1. Ag2BrCl in #42, (010) slab, film 5.9 angstroms in thickness: PBEsol+D3(BJ) calculated Eg (direct) 1.889 eV
2. Ag2Li2P2Sr in #166, (10-11) slab, film 7.4 angstroms in thickness: r2SCAN calculated Eg (direct) 0.462 eV
3. AgBaSbSe3 in #11, (010) slab, film 4.2 angstroms in thickness: r2SCAN calculated Eg (direct) 1.988 eV
4. HOSeY in #11, (100) slab, film 5.1 angstroms in thickness: HISS calculated Eg (direct) 4.116 eV
5. AuCuF6 in R-3: LDA (remark: doubtful: the gap is so narrow that the bands may be crossed or inverted) calculated Eg (direct) 0.313 eV
6. K2Ag2GeS4 in Fddd, (001) surface, 20.7 Å film: HSE06 calculated Eg (direct) 3.011 eV
7. CaClCs2I3 in #71, (010) slab, film 12.1 angstroms in thickness: HSEsol calculated Eg (direct) 4.767 eV
8. WO2F2 in Cc: LDA calculated Eg (direct) 2.983 eV
9. Sc2Se2Te in #71, (100) slab, film 7.8 angstroms in thickness: HSEsol calculated Eg (direct) 1.632 eV
10. AlInN2 in #33, (100) slab, film 8.6 angstroms in thickness: optB88-vdW calculated Eg (direct) 1.236 eV [lab value: Al0.5In0.5N (alloy, wurtzite, P63mc): optical gap = 2.56 eV (film, sputtered on sapphire, degenerate n-type 10^20-10^21 cm-3, Burstein-Moss shifted)]
11. ClRhTe in #12: optB88-vdW calculated Eg (direct) 0.753 eV [lab value: band gap = 0.7 eV (295 K, transmission EELS excitation onset)]
12. AuBr4Cl2CuRb2 in #139, (100) slab, film 3.7 angstroms in thickness: HISS calculated Eg (direct) 2.091 eV